Computed values

Sr4O(PO4)2 in I-42m by r2SCAN meta-GGA → volume per atom 15.4 A^3/atom
NaCoSe in Pmma by r2SCAN meta-GGA → volume per atom 18.4 A^3/atom
NiTcF6 in P4_2nm by r2SCAN meta-GGA → maximum magnetic moment on an individual atom 1.71 μB, J_s 0.12 T, E(lowest non-FM order) − E(FM) -15.4 meV per magnetic atom
YTiGe in P4/nmm by r2SCAN meta-GGA → ΔH_f -0.81 eV per atom
La2Mn2Br in P6_3/mmc by r2SCAN meta-GGA → ΔH_f -0.63 eV per atom
AgAuF6 in P2_1/c by r²SCAN+rVV10 → net spin moment 0.00 μB per atom
SeOCl2 in P2_1 by r²SCAN+D4 → crystal density 2.64 g/cm³, E_hull (compound itself excluded from the hull) 15 meV/atom
CaY2ThTe6 in C2/m by HSE06 hybrid DFT → calculated minimum direct band gap 2.22 eV
Zr3Rh2IrBi3 in Cc by HSE06 hybrid DFT → calculated E_g 1.50 eV
Rb2AgIrBr6 in Fm-3m by HSEsol → ΔH_f -1.02 eV per atom
FeRhTe in F-43m by r2SCAN meta-GGA → calculated E_g 0.06 eV
Ti3VO8 in Cmmm, double counting: following, kelvin: 600 by PBEsol+DMFT at 600 K → magnetic-ion contribution to the states at the poorer edge of that gap 69 %
BiAu3I4Br2 in P-1 by HSE06 hybrid DFT → calculated E_g 1.48 eV
potassium tetrafluorocuprate(II) in P2_1/c by r2SCAN meta-GGA → crystal density 3.21 g/cm³, E_hull (compound itself excluded from the hull) 33 meV/atom, E_coh per atom 3.83 eV per atom; vs measured: K2CuF4 (I4/mmm): density = 3.29 g/cm³
Li4MnGaSb3 in Pmmn by r²SCAN+rVV10 → crystal density 4.33 g/cm³, E_coh per atom 2.88 eV per atom
Sc3Co5Sb3 in Imm2 by DFT (PBE) → net spin moment 0.28 μB per atom
Ba2BiTaO6 in I4/m by r2SCAN meta-GGA → crystal density 8.01 g/cm³, E_hull (compound itself excluded from the hull) 11 meV/atom, E_coh per atom 5.91 eV per atom
ScHfCN in R-3m by r2SCAN meta-GGA → net spin moment 0.00 μB per atom
ordered CsBr0.5Cl0.5 in R-3m by r2SCAN meta-GGA → crystal density 3.45 g/cm³, E_hull (compound itself excluded from the hull) 7 meV/atom, E_coh per atom 3.13 eV per atom
Ag2VO4 in Imma by r2SCAN meta-GGA → net spin moment 0.00 μB per atom
CaFe2Co3 in P6/mmm by DFT (PBE) → net spin moment 1.60 μB per atom
CsCuHfSe3 in Cmcm by r2SCAN meta-GGA → calculated E_g 0.64 eV; vs measured: band gap = 1.2 eV (powder, diffuse reflectance)
ordered BaHf0.5Zr0.5O3 in R-3m by r2SCAN meta-GGA → net spin moment 0.00 μB per atom
PbVO(BO3) in Pnma by r2SCAN meta-GGA → crystal density 6.25 g/cm³, E_hull (compound itself excluded from the hull) 5 meV/atom, E_coh per atom 5.86 eV per atom